Formula & Symmetry & System & Theory & Result & observed \\
\hline
GaNi & P6/mmm, #191 & - & r2SCAN meta-GGA & formation energy -0.40 eV/atom & GaNi (Pm-3m): formation enthalpy -89.7 kJ/mol, or -0.465 eV per atom (give or take 0.02, by high-temperature direct synthesis calorimetry) \\
VCeB$_{4}$ & Cmmm, #65 & temperature: 1200 & PET-OMat, by classical dynamics & mean linear thermal expansion from 300 K to 1200 K in dynamics under a universal potential 9.1 10⁻⁶/K & - \\
NbKF$_{6}$ & R$\bar{3}$, #148 & - & DFT (PBE) & net magnetic moment 0.00 μB/atom & - \\
TcReCl$_{8}$ & Pc, #7 & - & r²SCAN+rVV10 & calculated least direct gap 1.14 eV & - \\
NaNi2As2 & I4/mmm & - & r2SCAN meta-GGA & formation energy -0.40 eV/atom & - \\
Sn$_{6}$BaCs$_{2}$ & P$\bar{3}$m1, #164 & - & r2SCAN meta-GGA & volume 40.1 Å³/atom & - \\
RhSr$_{2}$BaO$_{5}$ & Immm, #71 & - & r2SCAN meta-GGA & net magnetic moment 0.00 μB/atom & - \\
LiF & R3m, #160 & - & HSE06 hybrid DFT & net magnetic moment 0.00 μB/atom & - \\
LuPtGe & Pnma & - & r2SCAN meta-GGA & net magnetic moment 0.00 μB/atom & - \\
RhScY$_{2}$Se$_{6}$ & P2$_{1}$/c, #14 & - & r2SCAN meta-GGA & net magnetic moment 0.00 μB/atom & - \\
NiBa$_{3}$Ge$_{5}$ & R32, #155 & - & r2SCAN meta-GGA & volume 26.6 Å³/atom & - \\
Li$_{3}$BN$_{2}$ & C2/m, #12 & - & DD-r²SCANH & excess of the least direct gap over the band gap by DD-r2SCANH 0.84 eV & - \\